1. Y2Sc3N5 [No. 166], (0001)-plane biaxial strain: -0.5%: DFT-LDA lattice constant a 3.233 Å, lattice constant c 39.89 Å, density 5.279 g/cm³, mean distance to the nearest neighbour 2.273 Å, shortest distance from Y to its first shell of neighbours 2.351 Å, longest distance from Y to its first shell of neighbours 2.351 Å
2. HfTi2VO8 [No. 35]: GGA-PBE lattice constant a 6.554 Å, lattice constant b 6.645 Å, lattice constant c 6.083 Å, density 5.681 g/cm³, mean distance to the nearest neighbour 1.932 Å
3. LaB2C2 [No. 127], uniaxial strain ε = +0.5% along [110]: GGA-PBEsol lattice constant a 5.391 Å, lattice constant c 3.909 Å, density 5.396 g/cm³, mean distance to the nearest neighbour 1.789 Å, shortest distance from La to its first shell of neighbours 2.808 Å, longest distance from La to its first shell of neighbours 2.866 Å [lab value: unstrained LaB2C2 (P4/mbm): a = 5.402, c = 3.959 Å (diffraction)]
4. Ti2CuAl [Pmmm]: GGA-PBE lattice constant a 2.909 Å, lattice constant b 3.914 Å, lattice constant c 5.367 Å, density 5.061 g/cm³, mean distance to the nearest neighbour 2.658 Å, shortest distance from Ti to its first shell of neighbours 2.633 Å
5. MoP [P-6m2], -1.6% uniaxial strain along [0001]: DFT-LDA lattice constant a 3.215 Å, lattice constant c 3.110 Å, density 7.568 g/cm³, mean distance to the nearest neighbour 2.422 Å, shortest distance from P to its first shell of neighbours 2.422 Å, longest distance from P to its first shell of neighbours 2.422 Å [lab value: unstrained MoP (WC type, hexagonal, P-6m2): a = 3.23, c = 3.207 Å; unstrained MoP (hexagonal, P-6m2): density 7.34 g/cm³ (298 K)]
6. SbTaS2Se2 [No. 187], uniaxial strain ε = -1% along [11-20]: PBE+D3(BJ) lattice constant a 3.486 Å, lattice constant c 12.45 Å, density 6.695 g/cm³, mean distance to the nearest neighbour 2.624 Å, shortest distance from S to its first shell of neighbours 2.643 Å, longest distance from S to its first shell of neighbours 2.654 Å
7. Na4Au2SbAs [Amm2]: GGA-PBE lattice constant a 5.947 Å, lattice constant b 9.159 Å, lattice constant c 7.314 Å, density 5.690 g/cm³, mean distance to the nearest neighbour 2.830 Å, shortest distance from Au to its first shell of neighbours 2.529 Å
8. ordered In0.4Al0.6As [No. 160], (0001)-plane biaxial strain: -3%: GGA-PBEsol lattice constant a 4.007 Å, lattice constant c 51.53 Å, density 4.764 g/cm³, mean distance to the nearest neighbour 2.467 Å, shortest distance from As to its first shell of neighbours 2.439 Å, longest distance from As to its first shell of neighbours 2.621 Å
9. Rb2GeSe3 [No. 12], uniaxial strain ε = -0.8% along [001]: GGA-PBEsol lattice constant a 13.85 Å, lattice constant b 7.075 Å, lattice constant c 9.906 Å, density 3.968 g/cm³, mean distance to the nearest neighbour 2.692 Å, shortest distance from Se to its first shell of neighbours 2.309 Å [lab value: Rb2GeSe3 (C2/m): a = 13.885, b = 7.133, c = 9.984 Å (X-ray diffraction, on the paper's own axes)]
10. CsCNS [No. 62]: GGA-PBEsol lattice constant a 7.942 Å, lattice constant b 6.244 Å, lattice constant c 8.264 Å, density 3.095 g/cm³, mean distance to the nearest neighbour 1.785 Å, shortest distance from C to its first shell of neighbours 1.192 Å [lab value: a = 7.978, b = 6.332, c = 8.332 Å (diffraction, on the paper's own axes), density 2.98 g/cm³ (orthorhombic)]
11. Hf4ZrC5 [I4/mmm], -1.5% biaxial strain in the (001) plane: GGA-PBE lattice constant a 3.246 Å, lattice constant c 23.43 Å, density 11.63 g/cm³, mean distance to the nearest neighbour 2.296 Å, shortest distance from Zr to its first shell of neighbours 2.296 Å, longest distance from Zr to its first shell of neighbours 2.363 Å
12. cupric oxide (CuO) [No. 131]: GGA-PBE lattice constant a 2.958 Å, lattice constant c 5.179 Å, density 5.830 g/cm³, mean distance to the nearest neighbour 1.966 Å [lab value: CuO (tenorite, C2/c): density 6450 kg/m³]
13. ordered PdNiGe0.5Si0.5 [No. 174]: GGA-PBE lattice constant a 6.250 Å, lattice constant c 7.067 Å, density 8.980 g/cm³, mean distance to the nearest neighbour 2.401 Å, shortest distance from Ge to its first shell of neighbours 2.387 Å, longest distance from Ge to its first shell of neighbours 2.673 Å
14. VNbO4 [Cmmm], +1% biaxial strain in the (001) plane: GGA-PBEsol lattice constant a 6.637 Å, lattice constant b 6.729 Å, lattice constant c 2.937 Å, density 5.262 g/cm³, mean distance to the nearest neighbour 1.986 Å, shortest distance from Nb to its first shell of neighbours 2.001 Å
15. aluminum thiophosphate (AlPS4) [No. 23], (001)-plane biaxial strain: +1.6%: r²SCAN+D3(BJ) lattice constant a 5.700 Å, lattice constant b 5.723 Å, lattice constant c 8.998 Å, density 2.107 g/cm³, mean distance to the nearest neighbour 2.087 Å, shortest distance from S to its first shell of neighbours 2.053 Å
16. Sn2GeMgO4, free-standing 2D crystal: GGA-PBEsol lattice constant a 4.005 Å, lattice constant b 7.062 Å, mean distance to the nearest neighbour 2.025 Å, height between the outermost atoms 2.349 Å, shortest distance from Ge to its first shell of neighbours 2.004 Å, longest distance from Ge to its first shell of neighbours 2.150 Å
17. Ba3Ti2ZrO9 [No. 65], (001)-plane biaxial strain: -1.6%: r²SCAN lattice constant a 5.649 Å, lattice constant b 16.94 Å, lattice constant c 4.133 Å, density 6.237 g/cm³, mean distance to the nearest neighbour 2.141 Å, shortest distance from Ti to its first shell of neighbours 1.934 Å
18. VCrSi4 [No. 3]: GGA-PBE lattice constant a 4.490 Å, lattice constant b 12.67 Å, lattice constant c 4.500 Å, β of the conventional cell 119.8 °
19. tin diselenide (SnSe2) [No. 72], uniaxial strain ε = +1% along [100]: r²SCAN+D3(BJ) lattice constant a 6.434 Å, lattice constant b 9.230 Å, lattice constant c 6.656 Å, density 4.649 g/cm³, mean distance to the nearest neighbour 2.553 Å, shortest distance from Se to its first shell of neighbours 2.553 Å [lab value: unstrained SnSe2 (trigonal, P-3m1): density 6.01 g/cm³]
20. Eu2Ni2Ga [No. 55]: PBE+U lattice constant a 6.869 Å, lattice constant b 7.757 Å, lattice constant c 4.134 Å
21. In4Al2As3Sb3 [No. 38], at 3 GPa: r²SCAN lattice constant a 16.41 Å, lattice constant b 5.502 Å, lattice constant c 6.244 Å, density 6.501 g/cm³, mean distance to the nearest neighbour 2.684 Å, mean distance from the Al site to its 5 nearest neighbours 2.735 Å
22. As2Te3 [C2/m], +0.8% uniaxial strain along [100]: PBE+D3(BJ) lattice constant a 14.19 Å, lattice constant b 4.030 Å, lattice constant c 9.707 Å, density 6.409 g/cm³, mean distance to the nearest neighbour 2.746 Å, shortest distance from Te to its first shell of neighbours 2.682 Å [lab value: As2Te3 (C2/m): a = 14.4 Å (300 K, on the paper's own axes); unstrained As2Te3 (C2/m): density 6 g/cm³ (300 K)]
23. GaPb3 [P63/mmc], +1% biaxial strain in the (0001) plane: GGA-PBE lattice constant a 6.911 Å, lattice constant c 5.743 Å, density 9.664 g/cm³, mean distance to the nearest neighbour 3.421 Å, shortest distance from Ga to its first shell of neighbours 3.456 Å, longest distance from Ga to its first shell of neighbours 3.481 Å
24. AgInMo2O8 [I-4], at 10 GPa: GGA-PBE lattice constant a 5.057 Å, lattice constant c 10.92 Å, density 6.452 g/cm³, mean distance to the nearest neighbour 1.881 Å, shortest distance from O to its first shell of neighbours 1.792 Å, longest distance from O to its first shell of neighbours 1.793 Å